{"compound": "(001)-oriented S surface", "space_group": "No. 221", "system": "10.2 Å thick layer", "method": "PBE", "remark": "doubtful: the cells may differ in a second way, such as a distortion that only some of them made, so their differences needn't come from the stated change", "work function [eV]": 5.87, "expt.": "S (Fddd): work function 5.4 eV"}
{"compound": "(100)-oriented epsilon-Cu₃Sn surface", "space_group": "No. 59", "system": "4.3 Å thick layer", "method": "PBEsol", "work function [eV]": 4.59}
{"compound": "TiO₂ (anatase)", "method": "PBE", "mean atomic volume [Å3/atom]": 11.7, "expt.": "volume 12.01 Å³/atom (diffraction)"}
{"compound": "Cd₄Hg₂SeS₅", "space_group": "No. 156", "method": "PET-OMat-S (machine-learned potential)", "mean atomic volume [Å3/atom]": 27.0}
{"compound": "Si₂GeSn", "space_group": "No. 160", "system": "Bi incorporated on the Sn sublattice (BiSn), 1 in every 7 substituted", "method": "MACE-MPA-0 (machine-learned potential)", "energy of substitution [eV]": 0.73}
{"compound": "MgCdS₂O₈", "space_group": "No. 38", "system": "N incorporated on the O sublattice (NO) (site 2 of 4), 6.25% N doping", "method": "r²SCAN", "calculated largest Eg near the Fermi energy [eV]": 2.583, "calculated HOMO-LUMO energy gap ΔEHL [eV]": 1.942}
{"compound": "cubic Laves phase ZrMo₂", "system": "Hf incorporated on the Zr sublattice (HfZr), 12.5% Hf doping", "method": "r²SCAN", "lattice parameter a [Å]": 7.590, "⟨dNN⟩ (dopant site, 16-fold coordination) [Å]": 3.176, "ΔV_atom/V_atom [%]": -0.289}
{"compound": "(001)-oriented GeSiO₄ surface", "space_group": "No. 5", "system": "19.0 Å thick layer", "method": "HSE06@PBE", "E_vac − E_CBM [eV]": 4.97}
{"compound": "LiMnS2", "space_group": "R-3m", "method": "PBE", "remark": "not the ground state", "mean atomic volume [Å3/atom]": 16.3}
{"compound": "LiInS2", "space_group": "R3m", "system": "(11-20) surface, 7.5 Å film", "method": "HSE06@PBE", "calculated E_gap [eV]": 3.50, "expt.": "bulk LiInS2 (Pna21): band gap 3.6 eV"}
{"compound": "Mn₂SiGe", "space_group": "No. 4", "method": "PBE", "mean atomic volume [Å3/atom]": 12.2}
{"compound": "ZrO2", "space_group": "P42/nmc", "system": "(100) surface, 5.4 Å film", "method": "PBE0@PBE", "E_vac − E_CBM [eV]": 1.13, "expt.": "ZrO2 (phase not stated): electron affinity 2.07 eV"}
{"compound": "ZrPtSi₂", "space_group": "No. 26", "system": "neutral Pt-on-Zr antisite defect (PtZr), 32-atom simulation cell", "method": "r²SCAN", "mean density of states in a window of roughly ±0.4 eV centred on EF [states/eV per atom]": 0.409}
{"compound": "SnSb₂Te₄", "system": "atomically thin sheet, with +1% equibiaxial strain applied in the sheet plane", "method": "PBEsol", "lattice parameter a [Å]": 4.322, "out-of-plane distance between the outermost atoms [Å]": 10.88}
{"compound": "CoAs2", "space_group": "P21/c", "system": "(010) surface, 5.8 Å film", "method": "PBE", "E_vac − E_CBM [eV]": 4.56}
{"compound": "GeTiO₄", "space_group": "No. 216", "system": "neutral Ti monovacancy (VTi), 24-atom supercell, referenced to the pure elements", "method": "SevenNet-l3i5 (machine-learned potential)", "formation energy [eV]": 16.25}